First-principles data

When SnVMoSe6 (P3m1) is calculated with r2SCAN+rVV10, the largest local spin magnetic moment μ_spin is 1.478 μB.
When LiAgCO3 (Cc) is calculated with PBE+D3(BJ) (remark: doubtful: it includes the strain energy of another functional's geometry), the formation energy is -1.34 eV/atom.
When ordered Sn0.25Si0.75 (P3m1) (+1.2% strain applied along the [1-100] axis) is calculated with GFN1-xTB (tight binding), the cell volume per atom is 24.3 A^3/atom.
When ZnGeH6 (Imma) is calculated with DFT (PBE), the cell volume per atom is 12.8 A^3/atom.
We ran vdW-DF-cx on GeSi2O6 (C222) and found that its calculated E_gap is 4.32 eV.
We ran vdW-DF on Rh2Pt intermetallic (R32) and found that its formation energy is 0.05 eV/atom.
When Cd2TiSnO6 (R3) (+2% biaxial strain in the (0001) plane) is calculated with PET-OMAD-S (machine-learned potential), the strain-induced change in total energy is 9.084 meV/atom and the average in-plane stress (tensile positive) is 5.763 GPa.
We ran DFT (r2SCAN) on LiZnSb (lithium zinc antimonide) (P4/nmm) (ε_biax = +1.5% in the (100) plane) and found that its cell volume per atom is 21.4 A^3/atom.
We ran PET-OMat-S (machine-learned potential) on the zirconium niobium carbide Zr3NbC4 (Pm-3m) and found that its cell volume per atom is 12.6 A^3/atom.
When GdLaRh2Hg4 intermetallic (Cmcm) is calculated with PBE+U, the cell volume per atom is 23.2 A^3/atom.
When Sr4RhSbO8 (C2/m) is calculated with DFT (PBEsol), the formation energy is -2.24 eV/atom.
We ran DFT (LDA) on MoO3 (molybdic anhydride) (Cmcm) (at 1 GPa) (remark: doubtful: the gap is so narrow that the bands may be crossed or inverted) and found that its calculated E_gap is 0.03 eV. In experiments on MoO3 (orthorhombic alpha-MoO3, Pnma) at ambient pressure, the band gap is 3.2 eV.
When Ga3AlPAs3 (Cm) (+2.4% equibiaxial strain in (010), other strain components zero) is calculated with GLLB-SC, the average electron effective mass is 0.07 mₑ.
When the magnesium cadmium zinc telluride MgCd2Zn2Te5 (Imm2) (ε_biax = +2% in the (001) plane) is calculated with PET-OMAD-S (machine-learned potential), the strain-induced change in total energy is 3.409 meV/atom and the average in-plane stress (tensile positive) is 0.857 GPa.
We ran DFT (PBE) on the lithium ruthenium iridium oxide Li4RuIrO6 (C2) (ε_biax = +0.8% in the (010) plane) and found that its cell volume per atom is 9.3 A^3/atom.
When Hf4TiN5 (I4/mmm) (-0.5% biaxial strain in the (001) plane) is calculated with CHGNet 0.3.0 (machine-learned potential), the cell volume per atom is 11.3 A^3/atom.
We ran PET-OMat-S (machine-learned potential) on Te3MoO12 (P4/mmm) and found that its lowest ω_opt(Γ) (< 0 if imaginary) is -200.1 cm⁻¹.
When ordered Cd0.5Hg0.5S (R3m) (+0.5% strain applied along the [11-20] axis) is calculated with WC, the cell volume per atom is 24.8 A^3/atom.
When Cd2Hg2S3Se (P3m1) is calculated with DFT (PBE), the formation energy is -0.40 eV/atom.
We ran DFT (LDA) on the tantalum tungsten niobium phosphide TaWNbP3 (P3m1) and found that its ρ is 10.23 g/cm^3, its avg. NN distance r_NN is 2.476 Å, its cell length a is 3.250 Å, its unit cell dimension c is 9.774 Å and its average Nb-site bond length (6 nearest neighbors) is 2.501 Å.
When ScPd3 intermetallic (Pm-3m) (in the unit cell of LaPd3) is calculated with DFT (PBE), the c44 is 40.91 GPa, the ν_H is 0.261, the aggregate compressional wave velocity V_P is 3.566 km/s, the isotropic aggregate V_S is 2.027 km/s and the Debye temperature derived from elastic moduli is 251.7 K.
We ran PET-OMat-S+D3(BJ) (machine-learned potential) on In2Ga2Se3Te (P3m1) and found that its c44 is 7.94 GPa and its ν_H is 0.288.
We ran MACE-MPA-0 (machine-learned potential) on Ag2Ni3Sn2 (Cm) (-4.5% biaxial strain in the (010) plane) and found that its cell volume per atom is 16.6 A^3/atom.
We ran DFT (PBEsol) on MnFe2Co2Ni7 (P-4m2) and found that its cell volume per atom is 10.7 A^3/atom.
When the hafnium vanadium titanium nitride HfVTiN3 (P-3m1) (P-3m1 atomic arrangement with 33% mixed pairs) is calculated with DFT (PBE) (remark: doubtful: it includes the strain energy of another functional's geometry), the formation energy is -1.45 eV/atom.
When the silver chromium tin sulfide AgCrSnS4 (P2/m) is calculated with PET-OMat-S (machine-learned potential) (remark: without LO-TO splitting), the maximum zone-center phonon frequency (no LO-TO splitting) is 321 cm⁻¹.
We ran DFT (PBEsol) on FePdAs2Se2 (P21) (+3% [100]/[010] shear strain) and found that its avg. NN distance r_NN is 2.351 Å, its min. Se–1NN distance is 2.321 Å and its maximum distance from Se to its first-shell neighbors is 2.585 Å.
When the sodium gold selenide NaAu3Se2 (P-3m1) is calculated with DFT (PBE) (remark: without LO-TO splitting), the maximum zone-center phonon frequency (no LO-TO splitting) is 234 cm⁻¹.
When Rb3PBr6 (Fm-3m) (at 1 GPa) is calculated with DFT (PBE), the cell length a is 11.42 Å, the ρ is 3.424 g/cm^3, the avg. NN distance r_NN is 2.917 Å and the average first-shell bond length around the Rb site is 3.867 Å.
We ran LDA (VWN) on anatase HfO2 (I41/amd) and found that its calculated minimum direct band gap is 4.562 eV. Experimentally, HfO2 (phase not stated) has a smallest direct gap of 5.9 eV.
We ran DFT (PBEsol) on CrB (chromium monoboride) (Cmcm) (+1% strain applied along the [010] axis) and found that its lowest ω_opt(Γ) (< 0 if imaginary) is 281.1 cm⁻¹.
When InAsO4 (indium orthoarsenate) (P3121) is calculated with PBE+D3(BJ) (remark: doubtful: it includes the strain energy of another functional's geometry), the formation energy is -1.20 eV/atom. Experiment gives InAsO4 (phase not stated) a formation enthalpy of -233.8 kcal/mol (298 K).